Simulation summary

crystal  symmetry  system  experimental value  method  remark  E_vac − E_CBM [eV]
vacancy-ordered double perovskite cesium tellurium iodide (111)  -  20.1 Å film  -  DFT (PBEsol)  -  4.38
YAlO3 (yttrium orthoaluminate)  R-3c  (11-20) face, 5.3 Å film  -  DFT (PBEsol)  -  2.34
Cd2SeTe  P3m1  (11-20) surface, 9.1 Å film  -  DFT (PBEsol)  -  4.19
ordered In0.5Ga0.5Se  C2/m  2D slab, 2 layers  -  PBE+D3(BJ)  -  4.18
rhombohedral GeSe  R3m  (11-20) surface, 3.9 Å film  GeSe (Pnma): electron affinity = 4.27 eV (ionisation energy less the band gap)  DFT (PBE)  -  3.82
Lu2Si2O7 (lutetium pyrosilicate)  C2/m  (110) face, 10.6 Å film  -  DFT (PBEsol)  -  2.53
Zr2Se3S  Cm  sheet, 2 layers  -  revTPSS  doubtful  5.35
Li2O  Fm-3m  (110) surface, 11.5 Å film  -  DFT (PBE)  -  1.44
HfSSe  P2_1/m  2D slab, 1 layer  -  rSCAN  -  5.02
Sn4Pb3GeSe8  -  2D slab  -  DFT-LDA  doubtful  3.44
BiTeI (bismuth telluroiodide)  P3m1  2D slab, 1 layer  -  HSEsol  doubtful  3.90
ordered Sn0.5Ge0.5O2 (010)  Cmmm  13.1 Å film  -  HSE06@PBE  -  6.28
MoCrO5S  Pm  2D slab, 1 layer  -  HSEsol  doubtful  6.40
W4S3O5  -  neutral missing O atom (site 3 of 4) in a sheet, 36-atom cell  -  DFT (PBE)  doubtful  4.27
ordered CaGeSe1.5Te1.5 (010)  Cm  4.8 Å film  -  PW91  -  3.63
CaMg2Sb2 (0001)  P-3m1  7.5 Å film  -  DFT (PBE)  -  2.21